MACE-MPA-0 (machine-learned potential) run on monoclinic Ga3In2AlAs6 (space group Cm) finished: atomic volume = 25.6 Å³/atom
DFT (LDA) run on rhombohedral MgBr2 (space group R-3m) finished: atomic volume = 25.1 Å³/atom
DFT-PBEsol run on tetragonal Ga2PtRh (space group P4/mmm) finished: atomic volume = 14.1 Å³/atom
PET-OMat-S (machine-learned potential) run on HgBa2CoO4 (space group P4/mmm), +0.75% uniaxial strain along [100] finished: atomic volume = 19.3 Å³/atom
MACE-MPA-0 (machine-learned potential) run on tetragonal Pb2Pd (space group I4/mcm), pressurized to 2 GPa finished: atomic volume = 23.6 Å³/atom [measured: Pb2Pd (I4/mcm) at ambient pressure: volume = 22.95 Å³/atom (diffraction)]
DFT-PBEsol run on tetragonal HgPbTe2 (space group P4/mmm) finished: atomic volume = 30.4 Å³/atom
PET-OMat-S (machine-learned potential) run on trigonal Mo2WN3 (space group P-3m1), uniaxially strained by -1% along [0001] finished: atomic volume = 10.1 Å³/atom
PET-OMAD-S (machine-learned potential) run on body-centered cubic K finished: atomic volume = 70.6 Å³/atom [measured: volume = 71.77 Å³/atom (66 K, diffraction)]
PET-OMat-S (machine-learned potential) run on Co2NiSi6 (space group P-3m1) finished: atomic volume = 12.9 Å³/atom
DFT-PBEsol run on orthorhombic Sn8AuNi (space group C222) finished: atomic volume = 24.9 Å³/atom
PBE+U run on hexagonal Cu2SbNi3O8 (space group P6_3mc) finished: atomic volume = 10.8 Å³/atom
PET-OMat-S (machine-learned potential) run on monoclinic PtIrTi2Si4 (space group Pm) finished: atomic volume = 14.7 Å³/atom
PET-OMat-S (machine-learned potential) run on hexagonal SnMn3 (space group P6_3/mmc) finished: atomic volume = 13.1 Å³/atom
DFT-PBEsol run on trigonal CdPbS2 (space group P3m1) finished: atomic volume = 29.1 Å³/atom
revPBE run on rutile TiO2 (space group P4_2/mnm) finished: atomic volume = 10.8 Å³/atom [measured: volume = 10.41 Å³/atom (diffraction)]
CHGNet 0.3.0 (machine-learned potential) run on Cd3ZnSe4 (space group Pm) finished: atomic volume = 28.2 Å³/atom
rev-vdW-DF2 run on Fe2SSe (space group P4/nmm), -3% biaxial strain in the (001) plane (remark: doubtful) finished: atomic volume = 16.4 Å³/atom
MACE-MPA-0 (machine-learned potential) run on cubic SnPdSe (space group P2_13) finished: atomic volume = 21.9 Å³/atom
DFT-PBE run on Ni2SeS (space group P-6m2), +1% uniaxial strain along [1-100] finished: atomic volume = 14.5 Å³/atom
PET-OMAD-S (machine-learned potential) run on rhombohedral BeB12C2 (space group R-3m) finished: atomic volume = 7.4 Å³/atom
PET-MAD-S 1.6 (machine-learned potential) run on LuPtSn (space group P-62m), +2% biaxial strain in the (0001) plane finished: atomic volume = 21.0 Å³/atom
CHGNet 0.3.0+D3(BJ) (machine-learned potential) run on ScHO2 (space group Cmc21), at 4 GPa finished: atomic volume = 9.9 Å³/atom
DFT (LDA) run on orthorhombic In3PAs2 (space group Imm2) finished: atomic volume = 26.5 Å³/atom
DFT-PBE run on rhombohedral Co3NiSi4 (space group R3) finished: atomic volume = 11.0 Å³/atom